LiZrPS [R3m] by DFT (r2SCAN) => magnetic moment per atom 0.00 Bohr magnetons per atom
MoSeI [F-43m] by DFT (r2SCAN) => atomic volume 24.9 A^3/atom
Cu2PdCl6 [P-31m] by hybrid DFT (HSE06) => calculated E_g 0.00 eV
Tl3B3S10 [P-1] by DFT (r2SCAN) => atomic volume 22.5 A^3/atom [lab value: volume 21.79 Å³/atom (diffraction)]
K2CrS2 [Ibam] by DFT (r2SCAN) => site magnetic moment (max.) 3.14 Bohr magnetons, μ_0M 0.00 T, energy of the lowest non-ferromagnetic order relative to the ferromagnetic state -132.1 meV per magnetic atom
(111)-oriented LaRh3B surface [Pm-3m] by DFT (r2SCAN) => E_surf 1.84 J/m2
Mg2VWO6 [P1] by r2SCAN+U => magnetic moment per atom 0.30 Bohr magnetons per atom
GdMgAl4 [F-43m] by DFT (r2SCAN) => calculated E_g 0.00 eV
NaOsO3 [R-3c] by DFT (r2SCAN) => mean sound velocity (Debye average) 3.65 km/s, longitudinal sound velocity along the fastest direction 6.72 km/s, minimum sound velocity over all directions 2.87 km/s, Z_ac (polycrystalline) 48.9 MRayl, κ_min (Cahill, 300 K) 1.21 W/mK
double perovskite Cs2KAgF6 by DFT (r2SCAN) => formation energy -2.37 eV per atom
Li2PtS2 [C2/m] by HSE06 with spin-orbit coupling => calculated E_g 1.78 eV
ScNiSi [P6_3mc] by DFT (r2SCAN) => atomic volume 14.9 A^3/atom [lab value: ScNiSi (Pnma): volume 14.81 Å³/atom (diffraction)]